{"formula": "SrPtAgGe₂", "sg": "F222", "xc": "DFT-r2SCAN", "density of states within about 0.4 eV of the Fermi energy [states/eV per atom]": 0.440, "Γ-point frequency of the computational cell's topmost phonon branch [cm-1]": 199.3}
{"formula": "Fe₂Pd₄CuPt", "sg": "Cmmm", "xc": "vdW-DF-cx", "density of states within about 0.4 eV of the Fermi energy [states/eV per atom]": 0.784, "spin polarisation near the Fermi level [%]": -41.38, "maximum local spin moment [Bohr magnetons]": 3.194}
{"formula": "InPdCu₂Sn₈", "sg": "I4/mmm", "xc": "HSE12s", "density of states within about 0.4 eV of the Fermi energy [states/eV per atom]": 0.409}
{"formula": "Rh₃PdPt₂O₆", "sg": "C2/m", "xc": "DFT-PBEsol", "density of states within about 0.4 eV of the Fermi energy [states/eV per atom]": 0.255, "VRH shear modulus G [GPa]": 62.09, "Young's modulus (Voigt–Reuss–Hill average) [GPa]": 170.3, "Γ-point frequency of the computational cell's topmost phonon branch [cm-1]": 681.8, "ΔE_mix vs. R-3m RhPdO₂ and R-3m RhPtO₂ [meV per atom]": 2.033, "Poisson's ratio (Hill)": 0.372}
{"formula": "TiNb₅W₂Al₄", "sg": "I4mm", "case": "+1.2% [110]/[001] shear strain", "xc": "DFT-r2SCAN", "density of states within about 0.4 eV of the Fermi energy [states/eV per atom]": 0.679, "elastic strain energy [meV per atom]": 0.509, "τ [GPa]": 0.838}
{"formula": "Ta2Mn2IrRh3", "sg": "Fmmm", "xc": "DFT-PBEsol", "density of states within about 0.4 eV of the Fermi energy [states/eV per atom]": 0.804, "spin polarisation near the Fermi level [%]": -23.22, "VRH shear modulus G [GPa]": 132.0, "Young's modulus (Voigt–Reuss–Hill average) [GPa]": 337.2, "Γ-point frequency of the computational cell's topmost phonon branch [cm-1]": 251.2, "maximum local spin moment [Bohr magnetons]": 2.291}
{"formula": "ordered Pt₅Si₀.₅Ge₀.₅", "sg": "P-1", "xc": "HSE12", "density of states within about 0.4 eV of the Fermi energy [states/eV per atom]": 0.517}
{"formula": "TaCoRh", "sg": "C2/m", "xc": "DFT-HSE06", "density of states within about 0.4 eV of the Fermi energy [states/eV per atom]": 0.419}
{"formula": "Y2ZrZn3", "sg": "C2/m", "xc": "DFT-HSE06", "density of states within about 0.4 eV of the Fermi energy [states/eV per atom]": 0.669}
{"formula": "LaScSb", "sg": "P4/nmm", "xc": "DFT-r2SCAN", "density of states within about 0.4 eV of the Fermi energy [states/eV per atom]": 1.056, "Γ-point frequency of the computational cell's topmost phonon branch [cm-1]": 230.9}
{"formula": "ordered Ta₀.₇₅Nb₀.₂₅VAl", "sg": "Pmm2", "xc": "BEEF-vdW", "density of states within about 0.4 eV of the Fermi energy [states/eV per atom]": 0.872, "ΔE_mix vs. Imma TaVAl and Imma NbVAl [meV per atom]": 0.761}
{"formula": "NiInSn", "sg": "Ima2", "xc": "DFT-HSE06", "density of states within about 0.4 eV of the Fermi energy [states/eV per atom]": 0.331, "Γ-point frequency of the computational cell's topmost phonon branch [cm-1]": 202.8}
{"formula": "Ba₃FeBi₂O₉", "sg": "P-3m1", "case": "under 3 GPa", "xc": "DFT-HSE06", "density of states within about 0.4 eV of the Fermi energy [states/eV per atom]": 0.059, "spin polarisation near the Fermi level [%]": -38.18, "maximum local spin moment [Bohr magnetons]": 4.099}
{"formula": "ordered TiS₁.₂₅Te₀.₇₅", "sg": "P3m1", "case": "in the Sn₄S₅Te₃ lattice", "xc": "DFT (LDA)", "density of states within about 0.4 eV of the Fermi energy [states/eV per atom]": 0.759}
{"formula": "CaMn₂P₂", "sg": "I4/mmm", "xc": "DFT-HSE06", "density of states within about 0.4 eV of the Fermi energy [states/eV per atom]": 0.231, "spin polarisation near the Fermi level [%]": 2.84, "maximum local spin moment [Bohr magnetons]": 1.950, "measured": "CaMn2P2 (P-3m1): ordered moment 4.2 μB (single crystal, for Mn, 6 K, single-crystal neutron diffraction)"}
{"formula": "Ga2Al3O8", "sg": "C2/m", "case": "-1% biaxial strain in the (010) plane", "xc": "DFT-r2SCAN", "density of states within about 0.4 eV of the Fermi energy [states/eV per atom]": 0.367, "elastic strain energy [meV per atom]": 2.221, "average in-plane stress (tensile positive) [GPa]": -3.816}
{"formula": "9R-BaRuO3", "sg": "R-3m", "xc": "DFT-PBEsol", "remark": "doubtful: the average over energy may be far from the value at the Fermi level itself, and can even change the other way", "density of states within about 0.4 eV of the Fermi energy [states/eV per atom]": 0.590}
{"formula": "HfMoSn₂S₈", "sg": "C2/m", "case": "under 1 GPa", "xc": "r²SCAN+SOC", "density of states within about 0.4 eV of the Fermi energy [states/eV per atom]": 0.432}
{"formula": "VS2", "sg": "P63/mmc", "xc": "r²SCAN+D3(BJ)+SOC", "density of states within about 0.4 eV of the Fermi energy [states/eV per atom]": 0.391, "maximum local spin moment [Bohr magnetons]": 0.996, "largest magnitude of the atomic orbital moment μ_L [Bohr magnetons]": 0.012}
{"formula": "WSnO₄", "sg": "Cmmm", "xc": "DFT-HSE06", "density of states within about 0.4 eV of the Fermi energy [states/eV per atom]": 0.222}
{"formula": "Ti₃Co₂PtGe₃", "sg": "R32", "xc": "DFT-PBEsol", "density of states within about 0.4 eV of the Fermi energy [states/eV per atom]": 0.743, "spin polarisation near the Fermi level [%]": -1.34, "VRH shear modulus G [GPa]": 81.08, "Young's modulus (Voigt–Reuss–Hill average) [GPa]": 211.6, "Γ-point frequency of the computational cell's topmost phonon branch [cm-1]": 298.4, "maximum local spin moment [Bohr magnetons]": 0.194}
{"formula": "Ta₄WRu", "sg": "P4/mmm", "xc": "rMS-RPBEl", "density of states within about 0.4 eV of the Fermi energy [states/eV per atom]": 0.556}
{"formula": "LaY4Ta2O12", "sg": "Cm", "xc": "r²SCAN+D3(BJ)-ATM", "remark": "doubtful: a missing or small moment may come from starting with too little spin, or none", "density of states within about 0.4 eV of the Fermi energy [states/eV per atom]": 0.078}
{"formula": "Pd₂B", "sg": "I4/mcm", "xc": "PBEsol+SOC", "density of states within about 0.4 eV of the Fermi energy [states/eV per atom]": 0.394}